First-principles data

Q: What does DFT (r2SCAN) give for Ga2Y3As2 (R-3m, No. 166)?
A: The volume is 23.1 Å³/atom.

Task: estimate the r2SCAN, of the electrons alone, at long wavelengths result for NaAs3F10 (P6_3, No. 173).
Answer: refractive index 1.496 and birefringence 0.092

Task: estimate the DFT (r2SCAN) result for TaH2 (P6_3mc, No. 186).
Answer: highest vibration at Γ, without the longitudinal shift 1571 cm⁻¹, lowest optical vibration 106 cm⁻¹ and frequency of H in step with its own copies 1262 cm⁻¹

Task: estimate the DFT (PBE) result for LiBeH2(BH4) (P1).
Answer: magnetic moment 0.00 μB/atom

Task: estimate the hybrid DFT (HSE06) result for SnSO4 (P2_1/m, No. 11).
Answer: theoretical band gap 5.12 eV

Q: What does hybrid DFT (HSE06) give for Zn2GeSe4 (I-42m)?
A: The theoretical band gap is 2.55 eV.

Q: What does DFT (r2SCAN) give for RuBeSi (I4mm)?
A: The theoretical band gap is 0.00 eV.

Task: estimate the DFT (r2SCAN) result for BaTiO3 (Amm2).
Answer: theoretical least direct gap 3.10 eV
Experimentally, BaTiO3 (tetragonal, P4mm) has a smallest direct gap of 3.13 eV (single crystal, 298 K, from k^2 extrapolation, optical absorption edge).

Q: What does r2SCAN+D4 give for TiO5S (C2/c, No. 15)?
A: The density is 3.24 g/cm³ and the energy above competing phases is 32 meV/atom.
In the lab, TiO5S (phase not stated) shows a density of 2.96 g/cm³.

Task: estimate the DFT (r2SCAN) result for AlTcB (Cmcm, No. 63).
Answer: formation energy -0.41 eV/atom

Task: estimate the hybrid DFT (HSE06) result for LiSiS (P-3m1).
Answer: volume 18.6 Å³/atom

Task: estimate the hybrid DFT (HSE06) result for chalcopyrite CuGaTe2 (I-42d).
Answer: theoretical band gap 1.32 eV
As measured, CuGaTe2 (I-42d) has a band gap of 1.24 eV (300 K, p-type).

Q: What does r2SCAN+rVV10 give for Mg3SbN (P63/mmc)?
A: The largest atomic moment is 0.17 μB, the magnetisation is 0.02 T, the size of the spin polarisation at Fermi level is 45 % and the lead of parallel spins over the best other order is 14 meV per magnetic atom.

Q: What does DFT (r2SCAN) give for AlV4GeC2 (P-6m2, No. 187)?
A: The density is 5.77 g/cm³, the energy above competing phases is 4 meV/atom, the cohesive energy is 5.73 eV/atom and the states at Fermi level is 0.42 per eV per atom.

Q: What does DFT (r2SCAN) give for NiThH4 (F-43m, No. 216)?
A: The formation energy is -0.44 eV/atom.

Task: estimate the hybrid DFT (HSE06) result for MoTe4Br (P-1).
Answer: theoretical least direct gap 1.38 eV

Q: What does DFT (r2SCAN) give for NaHoIn7 (P4/mmm)?
A: The formation energy is -0.26 eV/atom.

Q: What does r2SCAN+rVV10 give for CuBr2 (C2/m, No. 12)?
A: The volume is 25.0 Å³/atom.
Measurements on CuBr2 (C2/m) find a volume of 25.58 Å³/atom (293 K, diffraction).

Task: estimate the r2SCAN+rVV10 result for TaOI2F (Immm).
Answer: density 5.89 g/cm³, energy above competing phases 64 meV/atom and cohesive energy 4.92 eV/atom

Task: estimate the DFT (r2SCAN) result for Ni3MgH (Pm-3m, No. 221).
Answer: volume 9.7 Å³/atom

Q: What does PBEsol, Reuss's bound at 300 K give for Ba2ZnWO6 (Fm-3m)?
A: The Reuss bulk modulus at 300 K by PBEsol is 134 GPa.

Task: estimate the DFT (r2SCAN) result for Y2O3 (Pbcn, No. 60).
Answer: volume 14.1 Å³/atom
Experimentally, Y2O3 (Ia-3) has a volume of 14.90 Å³/atom (295 K, diffraction).

Q: What does DFT (r2SCAN) give for Cs2TeO4 (C2/m, No. 12)?
A: The magnetic moment is 0.00 μB/atom.

Task: estimate the DFT (r2SCAN) result for PdTm2Si3 (P6/mmm, No. 191) (remark: 4f moments left out).
Answer: magnetic moment 0.00 μB/atom

Task: estimate the DFT (PBEsol) result for SbAsO4 (P2_1/m, No. 11).
Answer: volume 15.0 Å³/atom
As measured, SbAsO4 (P21/m) has a volume of 14.65 Å³/atom (diffraction).

Q: What does DFT (r2SCAN) give for ZnCaK4Te4 (I222, No. 23)?
A: The magnetic moment is 0.00 μB/atom.

Task: estimate the DFT (r2SCAN) result for Ca4HF8 (R-3m, No. 166).
Answer: volume 12.6 Å³/atom

Q: What does DFT (r2SCAN) give for GaF3 (Pm-3m)?
A: The formation energy is -2.87 eV/atom.
Measurements on GaF3 (R-3c) find a formation enthalpy of -1164 kJ/mol.

Q: What does DFT (r2SCAN) give for KAgSe (P4/nmm)?
A: The theoretical band gap is 0.94 eV.

Task: estimate the r2SCAN+rVV10 result for YRbSe2 (R-3m, No. 166).
Answer: static dielectric constant 10.8

Task: estimate the DFT (PBEsol) result for CdK5P (P-6m2, No. 187).
Answer: resistivity at 300 K of a square wire 8 nm wide 28.7 μΩ cm

Q: What does DFT (r2SCAN) give for CuNaH3 (Pm-3m, No. 221)?
A: The formation energy is -0.08 eV/atom.